crystal  symmetry  functional  remark  magnetic moment per atom [μ_B/atom]  experimental value
ordered W0.5Mo0.5HBr2  #12  r2SCAN+U  -  0.0  -
ordered Zr0.5Ti0.5Si  #26  r²SCAN  -  0.0  -
Y5Co2Te2  Cmcm  r²SCAN  -  0.0  -
Pd2Mn3F10  #136  r2SCAN+U  -  0.0  -
AlPt3O2  #164  r²SCAN  -  0.0  -
Cr4FeCuS8  #216  r²SCAN  -  0.5  Fe0.5Cu0.5Cr2S4 (alloy, F-43m): saturation moment per atom 0.4571 μB (4 K, SQUID magnetometry)
Li2HgSn  F-43m  r2SCAN+rVV10  -  0.0  -
GaOsTi  #194  PBE  -  0.0  -
CdCsSbTe3  #63  r2SCAN+rVV10  -  0.0  -
ordered Mg0.5Zn0.5GeP2  #82  r2SCANh  -  0.0  -
NaLiRe2O8  C2  r²SCAN  -  0.0  -
U3RaCs4O12  #42  r2SCAN+rVV10  -  0.0  -
TcRuBr2Cl4  #12  r2SCAN+rVV10  -  0.0  -
lithium cyanate (LiOCN)  #8  PBE  -  0.0  -
RbNa2H3  Immm  r²SCAN  -  0.0  -
SnCoLu  #62  r²SCAN  -  0.0  -
CrBaRb2I6  #14  r2SCAN+rVV10  the magnetic order is undecided  0.4  -
VCoAsO6  #102  PBE  -  0.0  -
ordered AgSn0.5Si0.5Se2  #23  r2SCAN+rVV10  -  0.0  -
hafnium selenite (Hf(SeO3)2)  #14  r²SCAN  -  0.0  -
sodium thiophosphate (Na3PS4)  #215  HSE06  -  0.0  -
Mo2FeKO8  #164  r²SCAN  -  0.0  -
Zn11Au6Ca2  #166  r²SCAN  -  0.0  -
Pd2BaP4  #139  r²SCAN  -  0.0  -
FeK2Se2  #72  HSE06  -  0.0  -
cobalt monoboride (CoB)  #221  PBE  -  0.0  -
MoMn2B4  Immm  PBE  -  0.5  -
BiYAg2S4  #74  r²SCAN  -  0.0  -
lithium nickel oxide (LiNiO2)  #12  r²SCAN  the magnetic order is undecided  0.0  -
CrZrP  #62  PBE  -  0.0  -
Lu2YPt2  P4/mbm  r²SCAN  -  0.0  -
PbRh3Sr2  #166  r²SCAN  -  0.0  -